Simulation summary

[PW91] Pt₂NiCu₉ in P4/mmm, -3% biaxial strain in the (110) plane (remark: doubtful): average DOS within approximately ±0.4 eV of the Fermi level = 0.440 states/eV per atom
[RPBE] hexagonal Laves phase TiFe₂, -0.8% biaxial strain in the (0001) plane (remark: doubtful): average DOS within approximately ±0.4 eV of the Fermi level = 1.053 states/eV per atom, electron spin polarization in an energy window around E_F = -10.00 %, largest local magnetic moment (spin contribution) = 1.885 Bohr magnetons, total energy per atom referenced to zero strain = 1.758 meV per atom, mean in-plane stress σ_∥ (positive = tensile) = -2.399 GPa [experiment: TiFe2 (P63/mmc): ordered moment 1.4 μB (for Fe, the largest, on the 6h site, at 4 K)]
[r2SCAN meta-GGA] Zr3Mo2Si3 in P63/mcm, on the lattice of Zr3Ti2Si3: average DOS within approximately ±0.4 eV of the Fermi level = 0.530 states/eV per atom
[DFT (PBEsol)] TaVSi₄ in P2: average DOS within approximately ±0.4 eV of the Fermi level = 0.376 states/eV per atom
[optB88-vdW] Co₅N₈ in F4̄3m: average DOS within approximately ±0.4 eV of the Fermi level = 0.635 states/eV per atom, electron spin polarization in an energy window around E_F = 1.15 %, largest local magnetic moment (spin contribution) = 0.161 Bohr magnetons
[DFT (PBE)] Ni₂Si (dinickel silicide) in Pnma, +3% uniaxial strain along [100]: average DOS within approximately ±0.4 eV of the Fermi level = 0.395 states/eV per atom
[DFT (PBE)] Pt3Au2CuSn6 in P-3m1: average DOS within approximately ±0.4 eV of the Fermi level = 0.435 states/eV per atom
[DFT-LDA] orthorhombic dicobalt silicide, no spin: average DOS within approximately ±0.4 eV of the Fermi level = 1.062 states/eV per atom
[DFT (PBEsol)] Pb₃SiS₈ in R3̄m, +0.8% biaxial strain in the (0001) plane: average DOS within approximately ±0.4 eV of the Fermi level = 0.302 states/eV per atom
[DFT-LDA] Fe3CoNi8 in P2/m, +0.75% uniaxial strain along [001]: average DOS within approximately ±0.4 eV of the Fermi level = 0.824 states/eV per atom, electron spin polarization in an energy window around E_F = -58.44 %, largest local magnetic moment (spin contribution) = 3.020 Bohr magnetons
[rev-vdW-DF2] Pd2TeSe3 in Pc, -4.5% biaxial strain in the (001) plane, other dimensions held: average DOS within approximately ±0.4 eV of the Fermi level = 0.536 states/eV per atom, total energy per atom referenced to zero strain = 53.41 meV per atom, mean in-plane stress σ_∥ (positive = tensile) = -10.25 GPa
[r2SCAN meta-GGA] ordered Hf₀.₅Zr₀.₅Si₁.₅Ge₀.₅ in Cm: average DOS within approximately ±0.4 eV of the Fermi level = 0.282 states/eV per atom